Computed values

* calciotantite (CaTa4O11): rVV10 ΔEf -3.14 eV atom⁻¹
* NaYTe4O10 (space group P42/nbc): HSE ΔEf -1.56 eV atom⁻¹
* CeRu2Si2 (space group I4/mmm): r²SCAN ΔEf -0.94 eV atom⁻¹
* rutile-type chromium(IV) oxide: r²SCANh ΔEf -2.12 eV atom⁻¹ [measured: formation enthalpy -598 kJ/mol (298 K)]
* cubic Cd4As2Br3 (space group Pa-3, No. 205): OFR2 ΔEf -0.55 eV atom⁻¹
* chalcopyrite cadmium germanium diarsenide: HSE06+D3 ΔEf -0.09 eV atom⁻¹ [measured: formation enthalpy -64.8 kJ/mol]
* cubic silicon diarsenide: r²SCAN ΔEf 0.03 eV atom⁻¹ [measured: SiAs2 (Pbam): formation enthalpy -11.1 kJ/mol (298 K, direct synthesis drop calorimetry)]
* Na2SiO3 (space group Cmc21): revPBE ΔEf -2.23 eV atom⁻¹ [measured: formation enthalpy -383.91 kcal/mol, or -2.7747 eV/atom (298 K)]
* monoclinic KEuSiS4 (space group P2_1, No. 4): LAK ΔEf -1.46 eV atom⁻¹
* rhombohedral thallium bismuth disulfide (space group R-3m, No. 166): PBE0 ΔEf -0.43 eV atom⁻¹
* Ba4Cu3Ge20 (space group Pm-3n): r²SCAN+rVV10 ΔEf -0.34 eV atom⁻¹
* tetragonal bismuthyl chloride (space group P4/nmm, No. 129): BEEF-vdW ΔEf -1.34 eV atom⁻¹ [measured: formation enthalpy -366.9 kJ/mol, or -1.268 eV/atom (tetragonal, 298 K)]
* CsCl-type ruthenium monoaluminide: r²SCAN+D4 ΔEf -0.72 eV atom⁻¹ [measured: formation enthalpy -120 kJ/mol]
* CrB-type nickel monoboride: DFT-LDA ΔEf -0.31 eV atom⁻¹ [measured: formation enthalpy -46 kJ/mol, or -0.2384 eV/atom (quoted from thermochemical reference data)]
* YAB (YAl3(BO3)4) (space group R32): BEEF-vdW ΔEf -2.84 eV atom⁻¹
* CdI2-type manganese diiodide: r²SCAN+D3 (remark: D3 may have made this false) ΔEf -0.84 eV atom⁻¹ [measured: formation enthalpy -59 kcal/mol (298 K)]
* monoclinic RbBiGeS4 (space group P2_1/c, No. 14): PBE+D3 ΔEf -0.70 eV atom⁻¹
* ThSi2-type uranium disilicide: revTPSS ΔEf -0.41 eV atom⁻¹ [measured: formation enthalpy -131 kJ/mol, or -0.451 eV/atom (direct-reaction calorimetry)]
* orthorhombic Tl2Cu2SnS4 (space group Ibam, No. 72): PBE+D3 (remark: D3 may have made this false) ΔEf -0.32 eV atom⁻¹
* LiN3 (space group C2/m): optB86b-vdW ΔEf -0.24 eV atom⁻¹ [measured: formation enthalpy 2.6 kcal/mol (298 K)]
* trigonal SrMn2As2 (space group P-3m1, No. 164): HSEsol ΔEf -0.96 eV atom⁻¹
* tetragonal Nb5Ge3: DFT-LDA ΔEf -0.55 eV atom⁻¹
* cubic copper(II) aluminate (space group Fd-3m, No. 227): revPBE ΔEf -2.07 eV atom⁻¹ [measured: formation enthalpy -1823 kJ/mol (298 K)]
* BaHgSe2 (space group Pmc21): optB86b-vdW ΔEf -1.19 eV atom⁻¹